- orthorhombic LaSb<sub>2</sub> (lanthanum diantimonide) (Cmce, No. 64), (1 1 0) surface, 9.0 Å slab: PBE+D3(BJ) (remark: doubtful) N(E) within ~0.2 eV of E<sub>F</sub> 0.391 states/eV per atom
- layered hexagonal aluminium nitride (P6<sub>3</sub>/mmc, No. 194): HSE06@PBE calculated smallest direct gap 4.517 eV; vs observed: AlN (F-43m): smallest direct gap 5.93 eV (film, spectroscopic ellipsometry)